Calculated properties

Compound & Space group & Case & lab value & Method & Calculated minimum direct energy gap [eV] \\
\hline
MgZnO2 & Cm & +0.75% uniaxial strain along [100] & MgZnO2 (alloy, P63mc): band gap 4.5 eV (film) & LDA & 1.806 \\
AlOCl & Pmmn & - & - & r²SCAN+rVV10 & 6.944 \\
In4TeSeS2 & - & sheet & - & PBEsol & 1.417 \\
calcite-type GaBO3 & R-3c & - & - & HSEsol & 5.647 \\